{"compound": "AlIn5N6", "space_group": "R3", "system": "(0001) plane strained biaxially by -2.4%", "method": "DFT (PBE)", "volume [Å³/atom]": 15}
{"compound": "KLaO6Ti2", "space_group": "Amm2", "system": "under uniaxial strain of -1% in the [001] direction", "method": "MACE-MPA-0+D3(BJ) (machine-learned potential)", "remark": "doubtful", "volume [Å³/atom]": 12}
{"compound": "zinc-blende ZnS", "space_group": "F-43m", "experiment": "volume 19.84 Å³/atom (diffraction)", "method": "DFT (PBE)", "volume [Å³/atom]": 20}
{"compound": "GeMnN2", "space_group": "P3m1", "method": "DFT (PBE)", "remark": "not the ground state", "volume [Å³/atom]": 11}
{"compound": "NZr", "space_group": "P63/mmc", "experiment": "NZr (Fm-3m): volume 11.99 Å³/atom (diffraction)", "method": "rSCAN", "volume [Å³/atom]": 12}
{"compound": "NbO12Ti5", "space_group": "C2/m", "system": "(001) plane strained biaxially by -0.8%", "method": "PET-MAD-S 1.6 (machine-learned potential)", "volume [Å³/atom]": 11}
{"compound": "F6InNa3", "space_group": "P21/c", "method": "DFT (PBEsol)", "volume [Å³/atom]": 14}
{"compound": "VCo2AlO6", "space_group": "R3", "method": "MACE-MPA-0 (machine-learned potential)", "volume [Å³/atom]": 10}
{"compound": "Ta3NbRu4", "space_group": "I4/mmm", "system": "at 4 GPa", "method": "DFT (PBE)", "volume [Å³/atom]": 16}
{"compound": "TiS", "space_group": "P63/mmc", "system": "-0.5% uniaxial strain along [0001]", "experiment": "unstrained TiS (P63/mmc): volume 15.18 Å³/atom (diffraction)", "method": "DFT (PBE)", "volume [Å³/atom]": 15}
{"compound": "BaHfO6SrZr", "space_group": "Pmmm", "system": "at 5 GPa", "method": "DFT-LDA", "volume [Å³/atom]": 14}
{"compound": "GaIn2P3", "space_group": "Imm2", "method": "PET-OMAD-S+D3(BJ) (machine-learned potential)", "volume [Å³/atom]": 23}
{"compound": "Ba3I4O2Sr", "space_group": "Cm", "system": "under uniaxial strain of -3.6% in the [010] direction", "method": "DFT (PBE)", "volume [Å³/atom]": 37}
{"compound": "AsNa", "space_group": "F-43m", "method": "BLYP", "volume [Å³/atom]": 37}
{"compound": "Nd2Fe2Al", "space_group": "Cmce", "method": "DFT (PBE)", "volume [Å³/atom]": 21}
{"compound": "HfSnO4", "space_group": "Pmma", "method": "PET-MAD-S 1.6 (machine-learned potential)", "volume [Å³/atom]": 20}
{"compound": "T-CuLa2O4", "space_group": "I4/mmm", "experiment": "CuLa2O4 (Cmce): volume 13.58 Å³/atom (diffraction)", "method": "DFT (PBEsol)", "volume [Å³/atom]": 13}
{"compound": "hexagonal close-packed Rh", "system": "at 4.5 GPa", "experiment": "Rh (Fm-3m) at ambient pressure: volume 13.75 Å³/atom (diffraction)", "method": "rSCAN", "volume [Å³/atom]": 14}
{"compound": "MgO3Si", "space_group": "C2/m", "system": "(100) plane strained biaxially by +3%", "experiment": "unstrained MgO3Si (Pbca): volume 10.41 Å³/atom (diffraction)", "method": "rigid-ion Morse (force field)", "volume [Å³/atom]": 10}
{"compound": "Si5C2Ge3", "space_group": "I-4m2", "system": "+3% biaxial strain in the (001) plane", "method": "DFT (PBE)", "volume [Å³/atom]": 17}
{"compound": "Er2V3Sn5", "space_group": "Cmc21", "method": "DFT (PBE)", "volume [Å³/atom]": 23}
{"compound": "AsGaMg3", "space_group": "Pm-3m", "method": "DFT (PBE)", "volume [Å³/atom]": 26}
{"compound": "PtSe4Ti", "space_group": "P2/m", "system": "at 8 GPa", "method": "DFT-LDA", "volume [Å³/atom]": 18}
{"compound": "wurtzite AlSb", "system": "(11-20) plane strained biaxially by +0.5%", "experiment": "unstrained AlSb (F-43m): volume 28.86 Å³/atom (diffraction)", "method": "PET-OMat-S (machine-learned potential)", "volume [Å³/atom]": 30}